Simulation summary

| compound | space group | functional | result | measured |
|---|---|---|---|---|
| palmierite-type Ba3Nb2O8 | R-3m | r2SCAN0 | volume 17 Å³ per atom | volume 17.29 Å³/atom (diffraction) |
| CaYMg | P4/nmm | r²SCAN | bulk modulus 28 GPa | - |
| Sc6Al2O | Fm-3m | r²SCAN | bulk modulus 84 GPa | - |
| orthorhombic terbium manganite | Pnma | Meep, on r2SCAN with the gap of HSE06 | wire-grid extinction ratio at 193 nm 23.7 dB; wire-grid transmittance at 193 nm 32 % | - |